{"formula": "InGa₂PAs₂", "sg": "P3m1, trigonal", "xc": "PBEsol", "remark": "doubtful: the gap is so narrow that the bands may be crossed or inverted", "calculated VBM–CBM gap [eV]": 0.0}
{"formula": "ReSSe", "sg": "P3m1, trigonal", "case": "lattice parameters set to WSSe values", "experiment": "unstrained ReSSe (alloy, P-1): optical gap = 1.39 eV (exciton peak in optical absorption)", "xc": "LDA", "calculated VBM–CBM gap [eV]": 0.0}
{"formula": "KBiRu₂O₆", "sg": "Imm2, orthorhombic", "case": "-3% strain applied along the [001] axis", "xc": "vdW-DF-C09", "calculated VBM–CBM gap [eV]": 0.0}
{"formula": "CdSnSb₂", "sg": "R3m, rhombohedral", "case": "-4.5% equibiaxial strain in (0001)", "xc": "PBEsol", "calculated VBM–CBM gap [eV]": 0.0}
{"formula": "NiSi3P4", "sg": "I-42m", "case": "at 6 GPa", "xc": "r²SCAN", "calculated VBM–CBM gap [eV]": 0.4}
{"formula": "BaSrHfTiO₆", "sg": "Pmmm, orthorhombic", "case": "-1% strain applied along the [001] axis", "xc": "PBE0+D3(BJ)", "calculated VBM–CBM gap [eV]": 4.7}
{"formula": "ordered Ga₀.₂₅Al₀.₇₅N", "sg": "Pm, monoclinic", "experiment": "Ga0.25Al0.75N (alloy, wurtzite, P63mc): band gap = 5.25 eV (film, 300 K, deep-UV photoluminescence)", "xc": "PBEsol", "calculated VBM–CBM gap [eV]": 3.5}
{"formula": "stannite CZTSe", "case": "under 6 GPa pressure", "experiment": "Cu2ZnSnSe4 (I-4) at ambient pressure: band gap = 1.04 eV", "xc": "PBEsol", "calculated VBM–CBM gap [eV]": 0.0}